Calculated properties

band alignment in G0W0 (on r2SCAN's bands) run on In7AlP8 [F-43m], (110) surface finished: ionisation energy by G0W0 = 6.09 eV, electron affinity by G0W0 = 4.34 eV, margin for making hydrogen at pH 7 by G0W0 = -0.31 eV, margin for making oxygen at pH 7 by G0W0 = 0.83 eV, limiting margin for splitting neutral water by G0W0 at the most stable face = -0.31 eV
band alignment in G0W0 (on r2SCAN's bands) run on HgMgP4Si2 [I-4], (110) slab, against: GaP (remark: from the mean of two faces 0.4 eV apart) finished: ionisation energy by G0W0 = 6.31 eV, electron affinity by G0W0 = 4.00 eV, barrier for electrons from GaP by G0W0 = -0.24 eV, barrier for holes from GaP by G0W0 = 0.15 eV, limiting barrier from GaP by G0W0 = -0.24 eV
band alignment in G0W0 (on r2SCAN's bands) run on AlCNSi [P3m1], (11-20) slab finished: ionisation energy by G0W0 = 6.78 eV, electron affinity by G0W0 = 1.86 eV
band alignment in G0W0 (on r2SCAN's bands) run on BeTe [F-43m], (110) surface finished: ionisation energy by G0W0 = 6.40 eV, electron affinity by G0W0 = 3.16 eV, barrier for holes from rutile TiO2 by G0W0 = -1.77 eV, limiting barrier from rutile TiO2 by G0W0 = -1.77 eV, barrier for electrons from rutile TiO2 by G0W0 at the most stable face = 1.62 eV
band alignment in G0W0 (on r2SCAN's bands) run on Ca3O7Ti2 [I4/mmm], (001) slab (remark: about 0.6 eV more on a face of like energy; the crystal distorts in a learned potential) finished: ionisation energy by G0W0 = 5.78 eV, electron affinity by G0W0 = 1.87 eV
G0W0 from r2SCAN, with the vacuum from r2SCAN run on wurtzite cadmium selenide, (10-10) slab finished: ionisation energy by G0W0 = 6.84 eV, electron affinity by G0W0 = 5.07 eV [experiment: CdSe (P63mc): ionisation energy = 6.65 eV; CdSe (wurtzite, P63mc): electron affinity = 4.95 eV (300 K)]
band alignment in G0W0 (on r2SCAN's bands) run on 3C-gallium phosphide, (110) slab, atoms: as cut finished: ionisation energy by G0W0 = 5.88 eV, electron affinity by G0W0 = 3.48 eV [experiment: ionisation energy = 6.01 eV ((110) face), electron affinity = 3.45 eV (single crystal, (110) face, cleaved surface, approximate preliminary value, photoemission)]
band alignment in G0W0 (on r2SCAN's bands) run on Na2AgSb [Cmcm], (100) surface (remark: about 0.6 eV more on a face of like energy) finished: ionisation energy by G0W0 = 3.41 eV, electron affinity by G0W0 = 2.18 eV, barrier for holes from InP by G0W0 at the most stable face = -2.57 eV, limiting barrier from InP by G0W0 = -2.57 eV
band alignment in G0W0 (on r2SCAN's bands) run on AcAlO3 [Pm-3m], (211) surface (remark: about 1.2 eV less on a face of like energy) finished: ionisation energy by G0W0 = 7.79 eV, electron affinity by G0W0 at the most stable face = 1.55 eV
band alignment in G0W0 (on r2SCAN's bands) run on As2SeTe2 [R-3m], (0001) slab finished: ionisation energy by G0W0 = 5.25 eV, electron affinity by G0W0 = 4.54 eV
band alignment in G0W0 (on r2SCAN's bands) run on Cd5OS4 [I-4m2], (100) slab finished: ionisation energy by G0W0 = 7.10 eV, electron affinity by G0W0 at the most stable face = 5.16 eV
band alignment in G0W0 (on r2SCAN's bands) run on AlP3Si [Pnma], (001) slab finished: ionisation energy by G0W0 = 5.76 eV, electron affinity by G0W0 = 4.81 eV
band alignment in G0W0 (on r2SCAN's bands) run on Ge2SeTe2 [Fdd2], (110) slab finished: ionisation energy by G0W0 = 6.25 eV, electron affinity by G0W0 = 3.97 eV
band alignment in G0W0 (on r2SCAN's bands) run on Mg2GaPN4 [Pmn21], (110) surface finished: ionisation energy by G0W0 = 5.79 eV, electron affinity by G0W0 = 1.12 eV, barrier for holes from CdTe by G0W0 at the most stable face = -0.50 eV, limiting barrier from CdTe by G0W0 = -0.50 eV, barrier for electrons from CdTe by G0W0 at the most stable face = 3.37 eV
band alignment in G0W0 (on r2SCAN's bands) run on CaSnO3 [Pnma], (010) surface (remark: from the mean of two faces 1.5 eV apart; about 1.4 eV more on a face of like energy) finished: ionisation energy by G0W0 = 7.33 eV, electron affinity by G0W0 at the most stable face = 2.46 eV [experiment: CaSnO3 (Pnma): ionisation energy = 8.207 eV (film, 17 nm, in situ UPS)]
band alignment in G0W0 (on r2SCAN's bands) run on Cd2Hg2MgTe5 [I-4m2], (100) slab finished: ionisation energy by G0W0 = 6.06 eV, electron affinity by G0W0 = 4.89 eV
band alignment in G0W0 (on r2SCAN's bands) run on AsSe2S [P1], (011) surface finished: ionisation energy by G0W0 = 5.89 eV, electron affinity by G0W0 at the most stable face = 4.86 eV
band alignment in G0W0 (on r2SCAN's bands) run on hexagonal perovskite Ba5Nb4O15, (0001) slab, atoms: as cut finished: ionisation energy by G0W0 = 5.12 eV, electron affinity by G0W0 = 0.61 eV
band alignment in G0W0 (on r2SCAN's bands) run on rhombohedral bismuth selenide, (0001) slab finished: ionisation energy by G0W0 = 6.31 eV, electron affinity by G0W0 at the most stable face = 5.40 eV
band alignment in G0W0 (on r2SCAN's bands) run on As2Na2Si [Ibam], (010) slab, atoms: as cut finished: ionisation energy by G0W0 = 4.28 eV, electron affinity by G0W0 = 2.57 eV
band alignment in G0W0 (on r2SCAN's bands) run on red lead (Pb3O4) [P42/mbc], (110) slab finished: ionisation energy by G0W0 = 5.86 eV, electron affinity by G0W0 at the most stable face = 3.35 eV
band alignment in G0W0 (on r2SCAN's bands) run on beta-gallium(III) selenide, (010) slab finished: ionisation energy by G0W0 = 6.49 eV, electron affinity by G0W0 at the most stable face = 4.00 eV
band alignment in G0W0 (on r2SCAN's bands) run on InSiTe3 [P-31m], (0001) slab finished: ionisation energy by G0W0 = 6.01 eV, electron affinity by G0W0 at the most stable face = 4.94 eV
band alignment in G0W0 (on r2SCAN's bands) run on CuPt-ordered AsGa2P, (11-20) slab finished: ionisation energy by G0W0 = 5.87 eV, electron affinity by G0W0 = 3.77 eV, margin for making hydrogen at pH 7 by G0W0 = 0.26 eV, margin for making oxygen at pH 7 by G0W0 = 0.62 eV, limiting margin for splitting neutral water by G0W0 at the most stable face = 0.26 eV